{"formula": "HfTiO4", "sg": "Cmmm", "measured": "HfTiO4 (orthorhombic alpha-PbO2 type, disordered, Pbcn): formation enthalpy = -2034 kJ/mol, or -3.513 eV/atom (powder, 298 K, oxide-melt solution calorimetry with tabulated oxide enthalpies)", "xc": "GGA-PBE", "enthalpy of formation [eV atom⁻¹]": -3.26}
{"formula": "ordered TiSi0.75Ge0.25", "sg": "No. 10", "xc": "AM05", "remark": "doubtful: it includes the strain energy of another functional's geometry", "enthalpy of formation [eV atom⁻¹]": -0.62}
{"formula": "ordered HfGe0.5Si0.5O4", "sg": "No. 35", "xc": "GGA-PBE", "enthalpy of formation [eV atom⁻¹]": -2.72}
{"formula": "HfSnGe2", "sg": "No. 160", "xc": "PET-OMat-S (machine-learned potential)", "enthalpy of formation [eV atom⁻¹]": 0.25}
{"formula": "MgZnNF", "sg": "P-6m2", "xc": "GGA-PBEsol", "enthalpy of formation [eV atom⁻¹]": -1.31}
{"formula": "ordered Mo2Se0.75Te0.25", "sg": "No. 156", "xc": "r2SCAN+D3(BJ)", "enthalpy of formation [eV atom⁻¹]": 0.26}
{"formula": "zinc blende Si0.5Ge0.5", "xc": "PBEsol+SOC", "enthalpy of formation [eV atom⁻¹]": 0.03}
{"formula": "GaCoMnNb", "sg": "No. 216", "xc": "GGA-PBE", "remark": "doubtful: it includes the strain energy of another functional's geometry", "enthalpy of formation [eV atom⁻¹]": -0.17}
{"formula": "half-Heusler PtScSb", "xc": "GGA-PBE", "enthalpy of formation [eV atom⁻¹]": -1.16}
{"formula": "antiperovskite Co3MgC", "xc": "MACE-MPA-0 (machine-learned potential)", "enthalpy of formation [eV atom⁻¹]": -0.07}
{"formula": "lithium scandate", "sg": "No. 194", "xc": "MACE-MPA-0 (machine-learned potential)", "enthalpy of formation [eV atom⁻¹]": -2.98}
{"formula": "palladium monosilicide", "sg": "No. 221", "measured": "PdSi (Pnma): formation enthalpy = -57.8 kJ/mol", "xc": "PET-OMat-S (machine-learned potential)", "enthalpy of formation [eV atom⁻¹]": -0.28}
{"formula": "ordered NbWS2Te1.5Se0.5", "case": "ultrathin sheet", "xc": "GGA-PBEsol", "enthalpy of formation [eV atom⁻¹]": -0.64}
{"formula": "ordered Ge0.5Si0.5C", "sg": "No. 38", "xc": "PET-OMat-S (machine-learned potential)", "remark": "doubtful: it includes the strain energy of another functional's geometry", "enthalpy of formation [eV atom⁻¹]": 0.53}
{"formula": "Ga2S2Te", "sg": "I4/mmm", "xc": "PET-MAD-S 1.6 (machine-learned potential)", "enthalpy of formation [eV atom⁻¹]": -0.08}
{"formula": "anatase-type zirconia", "measured": "ZrO2 (phase not stated): formation enthalpy = -1097 kJ/mol, or -3.79 eV/atom (298 K)", "xc": "GGA-PBEsol", "enthalpy of formation [eV atom⁻¹]": -3.50}